DFT results

We ran DFT-HSE06 on MnGa4 (space group R-3m) and found that its DOS near E_F (about ±0.4 eV) is 0.197 states/eV per atom and its largest local spin magnetic moment μ_spin is 2.626 Bohr magnetons. Experiment gives MnGa4 (Im-3m) an ordered moment of 0.8 μB (for Mn, at 1.5 K, by neutron powder diffraction, on a polycrystal).

We ran N12-SX on cubic Ti4P3 (space group I-43d) and found that its DOS near E_F (about ±0.4 eV) is 0.478 states/eV per atom.

When tetragonal Mn2Pd3 (space group I4/mmm) is calculated with DFT-PBEsol (remark: not the ground state), the DOS near E_F (about ±0.4 eV) is 0.586 states/eV per atom, the spin polarization near E_F is -7.20 % and the largest local spin magnetic moment μ_spin is 3.890 Bohr magnetons. When Mn0.80Pd1.20 (alloy, CuAuI type, P4/mmm) is measured, the ordered moment is 4.2 μB (for Mn, 298 K, neutron diffraction).

We ran DFT (LDA) on P on the C site (P_C) (site 1 of 2) in hexagonal Nb4GaC3 (space group P63/mmc) (16.7% P) and found that its DOS near E_F (about ±0.4 eV) is 0.399 states/eV per atom.

We ran HSEsol on hexagonal BaHf3N4 (space group P63/mmc) and found that its DOS near E_F (about ±0.4 eV) is 0.229 states/eV per atom.

We ran r²SCAN+rVV10 on Se on the As site (Se_As) in cubic Cu3AsS4 (space group P-43m) (1 in 4) and found that its DOS near E_F (about ±0.4 eV) is 0.380 states/eV per atom.

We ran r²SCAN-L on N on the Se site (N_Se) (site 3 of 4) in 4H-NbSe2 (1 in 24) and found that its DOS near E_F (about ±0.4 eV) is 0.719 states/eV per atom.

When rhombohedral Ti8C4N3O (space group R-3m) is calculated with OFR2, the DOS near E_F (about ±0.4 eV) is 0.339 states/eV per atom.

We ran DFT-PBEsol on As on the Sn site (As_Sn) in tetragonal Ni2AuSn (space group I4/mmm) (1 in 8) and found that its DOS near E_F (about ±0.4 eV) is 0.593 states/eV per atom.

We ran BEEF-vdW on Ag on the vanadium site (Ag_V) in A15 V3Pd (1 in 24) and found that its DOS near E_F (about ±0.4 eV) is 1.268 states/eV per atom.

We ran DFT-HSE06 on Y on the Ta site (Y_Ta) in trigonal Hf2TaS4Se2 (space group P3m1) (1 in 4) and found that its DOS near E_F (about ±0.4 eV) is 0.150 states/eV per atom.

When rhombohedral Hf2GaC (space group R-3m) is calculated with DFT-r2SCAN, the DOS near E_F (about ±0.4 eV) is 0.280 states/eV per atom.

We ran DFT-PBEsol on Fe on the Rh site (Fe_Rh) in tetragonal ScRhPtSn (space group I-4m2) (1 in 8) and found that its DOS near E_F (about ±0.4 eV) is 0.454 states/eV per atom.

When Te on the In site (Te_In) in tetragonal InBi (space group P4/nmm) (1 in 16) is calculated with r²SCAN+rVV10, the DOS near E_F (about ±0.4 eV) is 0.308 states/eV per atom.

When a neutral vacant S site (Va_S) (next to 2 Cu and 2 Rh) in rhombohedral Rh3Cu3S8 (space group R-3m) (28-atom cell) is calculated with DFT-r2SCAN, the DOS near E_F (about ±0.4 eV) is 0.534 states/eV per atom.

We ran DFT-r2SCAN on a neutral Cu-on-Au antisite (Cu_Au) (next to 1 Au, 1 Cu and 6 Sn) in trigonal CoAu2CuSn4 (space group P3m1) (32-atom cell) and found that its DOS near E_F (about ±0.4 eV) is 0.452 states/eV per atom.

When Hf on the Y site (Hf_Y) (next to 3 N) in rhombohedral Y8CN3 (space group R-3m) (1 in 32) is calculated with DFT-PBEsol, the DOS near E_F (about ±0.4 eV) is 0.803 states/eV per atom.

We ran r²SCAN+SOC on a neutral As-on-P antisite (As_P) in tetragonal CaNi4AsP2 (space group P4/mmm) (32-atom cell) and found that its DOS near E_F (about ±0.4 eV) is 0.603 states/eV per atom.

We ran vdW-DF3-opt1 on Bi substituting for Se in Cu3SbSe4 (space group P-43m) (1 in 16) and found that its DOS near E_F (about ±0.4 eV) is 0.447 states/eV per atom.

When triclinic AgCu3In (space group P-1) is calculated with DFT-r2SCAN, the DOS near E_F (about ±0.4 eV) is 0.290 states/eV per atom.

We ran MS-B86bl on orthorhombic Fe7NiB4 (space group Amm2) and found that its DOS near E_F (about ±0.4 eV) is 0.560 states/eV per atom, its spin polarization near E_F is -31.51 % and its largest local spin magnetic moment μ_spin is 2.460 Bohr magnetons.

We ran DFT-r2SCAN on N on the O site (N_O) (site 1 of 4) in orthorhombic Nb2TiVO8 (space group Imm2) (1 in 24) and found that its DOS near E_F (about ±0.4 eV) is 0.305 states/eV per atom, its spin polarization near E_F is 67.90 %, its total spin moment per cell is 7.998 Bohr magnetons and its largest local spin magnetic moment μ_spin is 1.841 Bohr magnetons.

We ran rMS-RPBEl on tetragonal Ba2Pt3PdGe4 (space group P-4m2) and found that its DOS near E_F (about ±0.4 eV) is 0.531 states/eV per atom.

We ran r²SCAN+rVV10 on hexagonal CoCuIn2 (space group P6/mmm) and found that its DOS near E_F (about ±0.4 eV) is 0.359 states/eV per atom, its spin polarization near E_F is -26.48 % and its largest local spin magnetic moment μ_spin is 1.632 Bohr magnetons.

When a neutral Bi-on-Ni antisite in Ni3In2Bi (space group P-6m2) (36-atom cell) is calculated with DFT-r2SCAN, the DOS near E_F (about ±0.4 eV) is 0.495 states/eV per atom.

When rhombohedral MgGa5 (space group R32) is calculated with OFR2 (remark: doubtful), the DOS near E_F (about ±0.4 eV) is 0.350 states/eV per atom.

When As on the Te site (As_Te) (site 5 of 5) in trigonal ordered Hf0.2Ti0.8Te2 (space group P-3m1) (1 in 30) is calculated with HISS, the DOS near E_F (about ±0.4 eV) is 0.223 states/eV per atom.

We ran DFT (LDA) on NbS (space group P-6m2) and found that its DOS near E_F (about ±0.4 eV) is 0.582 states/eV per atom.

We ran r²SCAN+SOC on triclinic LaZnGa3 (space group P-1) and found that its DOS near E_F (about ±0.4 eV) is 0.298 states/eV per atom.

When orthorhombic Sr2NiSi3 (space group Pmm2) is calculated with AM05, the DOS near E_F (about ±0.4 eV) is 0.431 states/eV per atom.

When O on the F site (O_F) in trigonal Rb2NbF6 (space group P-3m1) (1 in 18) is calculated with SG4 (remark: doubtful: the cells may differ in a second way, such as a distortion that only some of them made, so their differences needn't come from the stated change), the DOS near E_F (about ±0.4 eV) is 0.081 states/eV per atom.

We ran DFT-HSE06 on orthorhombic Ta2RuCo5 (space group Cmmm) and found that its DOS near E_F (about ±0.4 eV) is 0.328 states/eV per atom.